Calculated properties

According to EAM (force field), Al5CoCu3 [P2/m, no. 10] has a shear modulus (Hill average) of 23.10 GPa, a Young's modulus (Hill average) of 64.00 GPa, a Poisson's ratio (Hill average) of 0.386, a longitudinal speed of sound in a polycrystal of 5.402 km/s, a transverse speed of sound in a polycrystal of 2.332 km/s and an elastic Debye temperature of 306.9 K. At the DFT (PBE) level, Tb2BiO2 [I4/mmm] (-3% biaxial strain in the (100) plane) shows a volume of 20.2 Å³ per atom. According to r2SCAN meta-GGA, hexagonal diamond Si [P63/mmc, no. 194] has a volume of 20.1 Å³ per atom. In experiments on Si (Fd-3m), the volume is 20.02 Å³/atom (298 K, diffraction). According to DFT (PBE), Cu has a volume of 11.9 Å³ per atom. As measured, it has a volume of 11.81 Å³/atom (diffraction). At the PET-OMAD-S (machine-learned potential) level, B2Ga3InN6 [P3m1, no. 156] shows a formation energy of -0.33 eV per atom. According to DFT (PBEsol), a freestanding sheet of CdO2Pb (biaxially strained in plane by -2%) has a mean distance to the nearest neighbour of 2.201 Å, a height between the outermost atoms of 1.803 Å, a shortest distance from Pb to its first shell of neighbours of 2.334 Å and a longest distance from Pb to its first shell of neighbours of 2.334 Å. At the DFT-LDA level, AuPb4Rh [I422, no. 97] shows a density of states within about 0.2 eV of the Fermi level of 0.474 states/eV per atom. At the DFT (PBE) level, B31 NiSi (P = 4 GPa) shows a density of states within about 0.2 eV of the Fermi level of 0.264 states/eV per atom.